PET-OMAD-S (machine-learned potential) gives SrAuSnPb (No. 38) (superlattice period 1 + 1) an atomic volume of 28.4 Å³/atom.
r2SCAN+rVV10 gives Zr₂CoNiGe₂ (No. 26) (superlattice period 1 + 1) an atomic volume of 15.3 Å³/atom.
MACE-MPA-0 (machine-learned potential) predicts that FeCo2Al (Fm-3m) has an atomic volume of 11.7 Å³/atom.
PET-MAD-S 1.6 (machine-learned potential) predicts that Ba₂Au₂GaSn (No. 14) (superlattice period 2 + 2) has an atomic volume of 27.6 Å³/atom.
PBEsol gives MgZnPd₆Cu₄ (No. 164) (superlattice period 2 + 2) an atomic volume of 13.4 Å³/atom.
r2SCAN+rVV10 predicts that Sn2Ge2SeSTe2 (Pm) has an atomic volume of 27.2 Å³/atom.
r²SCAN predicts that Cr₂Ru₅Rh₅ (No. 47) (superlattice period 1 + 1) has an atomic volume of 13.3 Å³/atom.
PET-OMAD-S (machine-learned potential) gives hexagonal close-packed palladium an atomic volume of 14.6 Å³/atom. As measured, Pd (Fm-3m) has a volume of 14.71 Å³/atom (diffraction).
r²SCAN gives ScSe₂ (No. 129) an atomic volume of 20.4 Å³/atom.
r²SCAN predicts that Nb₂Al₃Pt₃ (No. 47) (superlattice period 1 + 1) has an atomic volume of 15.6 Å³/atom.
PET-OMat-S (machine-learned potential) gives HfTi₆In (No. 187) an atomic volume of 18.5 Å³/atom.
r²SCAN gives IrSi₂ (No. 12) an atomic volume of 14.8 Å³/atom.